First-principles data

Cd5Mg2STe6 (Cm) by r2SCAN → orientationally averaged effective hole mass (harmonic average) 0.320 m0
Ir2GeSi (P4/nmm) by mBEEF → atomic volume 14.0 Å³/atom
Mg3La3Pt2Pd (P-62m), -0.5% (0001) biaxial strain by r2SCAN → strain perpendicular to the (0001) plane 0.574 %
IrAsTe (Pmn21) by r2SCAN → calculated E_gap 0.19 eV
AlMnNi2C (P4/mmm) by PET-OMat-S (machine-learned potential) → atomic volume 10.7 Å³/atom
A15 W, uniaxial [110] strain of -0.5% by PBEsol (remark: doubtful) → D(E) averaged from about 0.2 eV below to about 0.2 eV above E_F 0.361 states/eV per atom
Cd3Zn4S5Se2 (R3m) by MACE-MPA-0 (machine-learned potential) → ΔH_f -0.68 eV per atom
LaRu2FeO6 (R3), -1.2% biaxial strain in the (0001) plane by SevenNet-l3i5 (machine-learned potential) → strain energy 1.903 meV/atom, average of the two in-plane principal stresses (tension taken as positive) -1.940 GPa
C7H6ClNO4S (P-1) by rVV10 → calculated E_gap 2.51 eV
Cd2HfTiO6 (R3), uniaxial [0001] strain of -1.5% by r2SCAN → atomic volume 12.4 Å³/atom
Ti5TaFe6 (Immm) by PBEsol → D(E) averaged from about 0.4 eV below to about 0.4 eV above E_F 0.766 states/eV per atom, electron spin polarization in an energy window around E_F 8.51 %, maximum site-projected spin moment 0.103 Bohr magnetons
LaFeO3 (Imma), +1.6% biaxial strain in the (001) plane by vdW-DF2 → net magnetization 0.78 μ_B/atom; vs observed: unstrained LaFeO3 (orthorhombic perovskite, Pnma): saturation moment per atom 0.0088 μB (single crystal, in a saturating field, weak ferromagnetic moment of canted antiferromagnet)
C2H6Mg (P21/c) by HSE06+D3(BJ) → calculated E_gap 3.59 eV
ordered Ba0.5Sr0.5O2 (C2/m), P = 12 GPa by M11 → calculated direct gap E_g,dir 9.424 eV
Hg6S5Se (C222) by Stillinger-Weber (force field) (remark: without LO-TO splitting) → top zone-centre optical mode 346 cm⁻¹
Fe5Ge (P4/mmm) by r2SCAN → mass density 8.017 g/cm^3, mean nearest-neighbour (NN) spacing 2.507 Å, lattice parameter along the a axis 3.019 Å, length of lattice vector c 7.996 Å, ⟨d_NN⟩ (Ge site, 8-fold coordination) 2.524 Å
SnMo3S2Te6 (P3m1) by HSE06 → calculated E_gap 0.00 eV
KCo2Se2 (I4/mmm) by HSE06 → calculated E_gap 0.00 eV
Eu2Au4AgSn3 (P-4m2) by PBEsol → electron spin polarization in an energy window around E_F 67.72 %, maximum site-projected spin moment 6.849 Bohr magnetons
AlAgF6 (R-3), uniaxial [0001] strain of -1% by HLE17 (remark: doubtful: the average over energy may be far from the value at the Fermi level itself, and can even change the other way) → D(E) averaged from about 0.2 eV below to about 0.2 eV above E_F 1.340 states/eV per atom
Co3PtCu (R3m), at 2.5 GPa by PBEsol → atomic volume 11.7 Å³/atom
RhCo5Ni4 (P3m1), -2.25% biaxial strain in the (0001) plane, other dimensions held by PBEsol → mean nearest-neighbour (NN) spacing 2.412 Å, shortest Ni–X distance (X in the first shell) 2.409 Å, first-shell Ni bond distance (max.) 2.571 Å
P3Cl14Br (I4/m) by r2SCAN → atomic volume 26.4 Å³/atom
Ti6IrGa2 (P-62m) by LDA → D(E) averaged from about 0.2 eV below to about 0.2 eV above E_F 1.213 states/eV per atom
CsLiOsO4 (I-4) by r2SCAN → ΔH_f -1.47 eV per atom
SnSe (Pm-3m) by HSE06 (remark: doubtful) → average Fermi velocity 7.998 10⁵ m/s
BaSrAl4S8 (C222), +2% (100) biaxial strain, out-of-plane dimension fixed by TPSSh → calculated direct gap E_g,dir 4.857 eV
UCu2P2 (P-3m1), +2.25% (10-10) biaxial strain, out-of-plane dimension fixed by r2SCAN → D(E) averaged from about 0.2 eV below to about 0.2 eV above E_F 0.344 states/eV per atom, electron spin polarization in an energy window around E_F 88.81 %, maximum site-projected spin moment 2.099 Bohr magnetons; vs observed: unstrained UCu2P2 (P-3m1): ordered moment 2 μB (for U)
Fe3Pd (Immm) by MACE-MPA-0 (machine-learned potential) → ΔH_f 0.05 eV per atom
Sc4Co2NiZn (R-3m), uniaxial [1-100] strain of +1.5% by PBEsol+DMFT → largest screened d-shell local moment in the paramagnetic phase 0.287 Bohr magnetons, largest instantaneous d-shell moment m_inst 1.440 Bohr magnetons, m*/m_band 1.338
Au4In3Sb3 (P3m1), +2% (0001) biaxial strain, out-of-plane dimension fixed by r2SCAN → calculated E_gap 0.00 eV
HfSnPt2S8 (C2/m) by HSE06 → calculated E_gap 0.53 eV